DFT results

Crystal & Space group & System & Method & Result & measured \\
\hline
Li1 Nb2 O5 & #65 & +2.25% uniaxial strain along [010] & PBE & average DOS within approximately ±0.2 eV of the Fermi level 0.233 states/eV per atom & - \\
cubic ZrO2 & Fm-3m & - & LDA & mean atomic volume 10.6 Å3/atom & volume = 10.99 Å³/atom (diffraction) \\